{"compound": "gamma1-Cr5Al8", "method": "r2SCAN meta-GGA", "volume [Å³/atom]": 14.6, "measured": "Cr5Al8 (R3m): volume 14.25 Å³/atom (diffraction)"}
{"compound": "Rb2LiScBr6", "space_group": "No. 225", "method": "r²SCAN+rVV10", "volume [Å³/atom]": 29.9}
{"compound": "LaScMg2Ag4", "space_group": "No. 166", "method": "r2SCAN meta-GGA", "volume [Å³/atom]": 21.5}
{"compound": "Ti3Fe5B2", "space_group": "No. 127", "method": "r2SCAN meta-GGA", "volume [Å³/atom]": 10.9}
{"compound": "G-phase Nb6Fe16Si7", "method": "r2SCAN meta-GGA", "volume [Å³/atom]": 12.7}
{"compound": "Ca2MnWN4", "space_group": "No. 31", "method": "r2SCAN meta-GGA", "volume [Å³/atom]": 15.3}
{"compound": "Ca2ZrTiSi2O10", "space_group": "No. 2", "method": "r2SCAN meta-GGA", "volume [Å³/atom]": 12.1}
{"compound": "yttrium (Y)", "space_group": "No. 166", "method": "r2SCAN meta-GGA", "volume [Å³/atom]": 33.5, "measured": "Y (P63/mmc): volume 33.79 Å³/atom (diffraction)"}
{"compound": "Y6In2N", "space_group": "Fm-3m", "method": "r2SCAN meta-GGA", "volume [Å³/atom]": 25.5}
{"compound": "Li2Mn(AsO4)(CO3)", "space_group": "P21/m", "method": "r²SCAN+U", "volume [Å³/atom]": 11.7}
{"compound": "YMnFeGe2", "space_group": "No. 119", "method": "r2SCAN meta-GGA", "volume [Å³/atom]": 17.2}
{"compound": "Sr2MnZn2As2O2", "space_group": "I4/mmm", "method": "r2SCAN meta-GGA", "volume [Å³/atom]": 17.7}
{"compound": "Eu2Cr2O7", "space_group": "No. 12", "method": "r²SCAN+U", "volume [Å³/atom]": 15.2}
{"compound": "Ba2CuAu3", "space_group": "No. 69", "method": "r2SCAN meta-GGA", "volume [Å³/atom]": 27.5}
{"compound": "Fr3Hg2Cl2F5", "space_group": "No. 139", "method": "r²SCAN+rVV10", "volume [Å³/atom]": 23.9}
{"compound": "Pd3Cu2B", "space_group": "Cmmm", "method": "r2SCAN meta-GGA", "volume [Å³/atom]": 12.7}